HSE06@PBE run on orthorhombic Ge₃Si₂Sn(0 1 0) slab (Imm2), 6.1 Å film, hydrogen-capped finished: calculated band gap = 1.57 eV
r2SCAN run on wurtzite AlP(112̄0) slab (P6₃mc), 13.5 Å film finished: surface energy = 0.95 J/m²
PBEsol run on hexagonal CoCu(101̄0) slab (P6₃/mmc), 4.3 Å film finished: density of states within about 0.2 eV of the Fermi level = 0.893 states/eV per atom, spin polarisation near the Fermi level = -65.49 %, largest spin moment on one atom = 1.706 μB
r2SCAN run on B2 AlNi(1 1 0) slab (Pm3̄m), 8.1 Å film finished: work function = 4.85 eV; vs experiment: work function = 4.81 eV (CsCl structure (B2), (110) face, photoemission low-energy cutoff)
rev-vdW-DF2 run on 3R-NbS₂ finished: density of states within about 0.2 eV of the Fermi level = 0.941 states/eV per atom, mean Fermi velocity = 2.241 10⁵ m/s
PBEsol run on Al2AsSb (P1), Se substituting for As (site 3 of 3), 1 in 6 (remark: doubtful: it includes the strain energy of another functional's geometry) finished: substitution energy = 0.24 eV
PBE+D3(BJ) run on rhombohedral BiSbTe₃ (R3m), 2D sheet, 1 layer finished: mean distance to the nearest neighbour = 3.051 Å, height between the outermost atoms = 7.494 Å, lattice constant a = 4.294 Å
HSE06@PBE run on Bi₃Cl₄O₄Y, 2D sheet (remark: doubtful) finished: ionization energy = 7.69 eV
PBE run on MnSb, slab cut parallel to the (112̄0) plane, about 8 Å thick, with Pt for the outermost Mn finished: density of states within about 0.2 eV of the Fermi level = 0.613 states/eV per atom, spin polarisation near the Fermi level = -16.15 %, largest spin moment on one atom = 2.435 μB
r2SCAN run on BiITe, silicon replacing bismuth in a sheet, under +0.75% of biaxial strain in its plane, 25% Si finished: net spin moment of the cell = 1 μB, largest spin moment on one atom = 0.222 μB
AM05+SOC run on SrPd2As2 (P4/mmm), In substituting for Pd, 25% In finished: density of states within about 0.4 eV of the Fermi level = 0.377 states/eV per atom
PET-OMat-S (machine-learned potential) run on orthorhombic BiInNi₂(1 0 0) slab (Pmn2₁), 4.0 Å film finished: surface energy = 0.61 J/m²
PBEsol run on trigonal Al₂GaN₃ (P3m1), neutral vacant nitrogen site (next to 1 Al and 3 Ga), 24-atom cell, from the pure elements finished: formation energy = 3.80 eV
PBE+D3(BJ) run on rhombohedral Sb₂Te₃ (R3̄m), neutral antisite antimony on the tellurium sublattice (6-fold site), 35-atom cell finished: mean outward shift of the defect site's first shell of neighbours = -0.071 Å, largest shift of a host atom = 0.073 Å
MACE-MPA-0 (machine-learned potential) run on ScGaO3 (R3c) finished: volume = 11.0 Å³ per atom
PBE+D3(BJ) run on monoclinic Cl₆NaNb (P2₁/c), 2D sheet, 2 layers finished: mean distance to the nearest neighbour = 2.416 Å, height between the outermost atoms = 18.82 Å, mean spacing of the layers = 9.461 Å
PBE run on 1T-NiTe2 (P-3m1), (10-10) surface, 16.6 Å film (remark: doubtful) finished: density of states within about 0.2 eV of the Fermi level = 0.608 states/eV per atom
PBE run on trigonal C₂NbSi(112̄0) slab (P3m1), 6.4 Å film finished: density of states within about 0.2 eV of the Fermi level = 0.251 states/eV per atom
PBE run on SiSn (F-43m), (110) surface, 12.7 Å film, hydrogen-capped finished: ionization energy = 4.49 eV
PBE run on B20 CoSi(0 0 1) slab (P2₁3), 8.8 Å film finished: work function = 4.50 eV; vs experiment: CoSi (P213): work function = 4.87 eV (polycrystal)
PBE run on rhombohedral AgLi (R3̄m) finished: density of states within about 0.4 eV of the Fermi level = 0.344 states/eV per atom
RPBE run on trigonal CdMg₂S₄Zn(112̄0) slab (P3m1), 6.0 Å film finished: electron affinity = 2.98 eV
PBEsol run on B11 AgTi(1 0 0) slab (P4/nmm), 7.2 Å film finished: mean distance to the nearest neighbour = 2.736 Å, distance between the film's outermost nuclei = 5.755 Å, shortest distance between two atoms = 2.606 Å
PET-OMat-S (machine-learned potential) run on MgCdS2 (R3m), (11-20) surface, 6.1 Å film finished: surface energy = 0.48 J/m²
r2SCAN+D3(BJ) run on Hf4S5Se3 (Cm), sheet, 1 layer finished: electron affinity = 5.02 eV
r2SCAN run on rhombohedral Ag₂O₆SiTe (R3), germanium replacing silicon, 1 in 4 (remark: doubtful: it includes the strain energy of another functional's geometry) finished: substitution energy = 2.97 eV
HSE06 run on Pt₂S₅Se₃Sn₂, 2D sheet (remark: doubtful) finished: ionization energy = 6.29 eV
MACE-MPA-0+D3(BJ) (machine-learned potential) run on hexagonal InTe (P6₃/mmc), arsenic replacing tellurium, 1 in 16 finished: substitution energy = 0.78 eV
r2SCAN run on Ga3PAs2 (Imm2), (100) surface, 7.9 Å film finished: ionization energy = 5.36 eV
PBE+D3(BJ) run on monoclinic SeTe₅ (C2) finished: mean distance from Te to its 2 nearest neighbours = 2.868 Å, mean distance from Se to its 2 nearest neighbours = 2.704 Å
PBE run on triclinic Al₄Li₉(1 0 0) slab (P1̄), 13.0 Å film finished: surface energy = 0.95 J/m²
LDA run on cubic ordered Mg₀.₇₅Zn₀.₂₅O (Pm3̄m), neutral vacant oxygen site (next to 6 Mg), 32-atom cell, from the pure elements (remark: doubtful: it includes the strain energy of another functional's geometry) finished: formation energy = 7.44 eV